- SnInTe₂ [P4/mmm]: SevenNet-0 (machine-learned potential) E_form -0.3 eV per atom
- Sn₂Tl₄La₃ [C2/m]: DFT-r2SCAN E_form -0.6 eV per atom
- Cu2Sc3AlO8 [R-3m]: LAK (remark: doubtful: it includes the strain energy of another functional's geometry) E_form -2.8 eV per atom
- LaGa2 [P6/mmm], -1% uniaxial strain along [1-100]: HISS min. optical phonon freq. at Γ (imag. as negative) 73.48 cm-1
- Ni2Co3RuSi4 [C2/m]: DFT-r2SCAN average DOS within approximately ±0.4 eV of the Fermi level 0.535 states/eV per atom, ΔE relative to the P2/m configuration -16.63 meV per atom
- FeNiPt6 [I4/mmm]: DFT-r2SCAN E_form -0.2 eV per atom
- Ti₄O₅ [I4/m], +2% biaxial strain in the (001) plane: SevenNet-0 (machine-learned potential) strain-induced change in total energy 6.562 meV per atom, average in-plane normal stress (+ tensile, − compressive) 4.918 GPa
- Pd₃Te₈ [R-3]: DFT-r2SCAN volume per atom 26 Å³/atom
- AlIn₅N₃P₃ [P3m1]: PET-OMAD-S (machine-learned potential) G_VRH 36.19 GPa, E_Hill 95.77 GPa, elastic modulus C11 137.8 GPa, elastic modulus C12 63.89 GPa, elastic modulus C13 59.75 GPa, elastic modulus C33 173.1 GPa
- ZnN₆ [C2]: PET-MAD-S 1.6+D3(BJ) (machine-learned potential) volume per atom 14 Å³/atom
- GaCu₂Mg [I-4m2]: DFT (LDA) computed bandgap 0.0 eV
- RbInTe [Cmcm]: PET-OMat-S (machine-learned potential) G_VRH 9.41 GPa, E_Hill 23.82 GPa, νH 0.266, longitudinal acoustic velocity (polycrystalline average) 2.586 km/s, polycrystalline transverse sound velocity 1.460 km/s, Debye temperature from elastic constants 140.1 K
- AlFeCo₂ [Fm-3m]: DFT-PBEsol magnetic moment per atom 1.2 μB per atom [experiment: saturation moment per atom = 1.38 μB (at 4.2 or 5 K)]
- W₃TaSe₈ [P-6m2]: r²SCAN+D3(BJ) volume per atom 21 Å³/atom
- AuMgBa [P4/nmm]: DFT-PBEsol elastic modulus C33 20.70 GPa, elastic modulus C44 14.41 GPa, νH 0.314, longitudinal acoustic velocity (polycrystalline average) 2.388 km/s, polycrystalline transverse sound velocity 1.243 km/s, Debye temperature from elastic constants 135.2 K
- InAl3P3As [P3m1]: DFT-r2SCAN E_form -0.6 eV per atom
- Mn2Ir4GaAl [P4/mmm]: r²SCAN+rVV10 elastic modulus C13 197.7 GPa, elastic modulus C33 345.1 GPa, elastic modulus C44 153.9 GPa, largest local spin magnetic moment μ_spin 3.759 μB, orbital moment m_orb of the most strongly magnetic element 0.076 μB, νH 0.299
- PbGeAs2 [I-42d]: DFT-PBEsol ρ_calc 7.054 g/cc, mean nearest-neighbour (NN) spacing 2.572 angstrom, a 7.041 angstrom, lattice parameter c 8.161 angstrom, ⟨d⟩ from the Pb site to its 4 NNs 2.983 angstrom
- RuZr₆Si₂ [P-62m]: SevenNet-l3i5 (machine-learned potential) G_VRH 40.14 GPa, E_Hill 108.2 GPa, elastic modulus C11 189.2 GPa, elastic modulus C12 101.4 GPa, elastic modulus C13 98.37 GPa, elastic modulus C33 125.8 GPa
- Cu₁₁Co [C2/m], +1.5% biaxial strain in the (010) plane: PBEsol+DMFT maximum PM-phase persistent d-shell moment 1.332 μB, maximum short-time (τ = 0) d-shell moment 1.724 μB, quasiparticle mass renormalization 2.951
- UCsO₃Br [P2₁/m], +2% uniaxial strain along [010]: PET-MAD-S 1.6 (machine-learned potential) volume per atom 24 Å³/atom
- La3Cu [Cmcm]: WC computed bandgap 0.0 eV
- ZnBa₂O₃ [P-3m1]: DFT-PBEsol (remark: doubtful: the cell is unstable against strain in DFT) elastic modulus C11 48.45 GPa, elastic modulus C12 151.9 GPa, elastic modulus C13 69.50 GPa, elastic modulus C33 162.8 GPa, elastic modulus C44 32.12 GPa
- TiNi [P31m], +1% uniaxial strain along [0001]: EAM (force field) (remark: doubtful) volume per atom 14 Å³/atom [experiment: unstrained TiNi (P21/m): volume = 13.64 Å³/atom (diffraction)]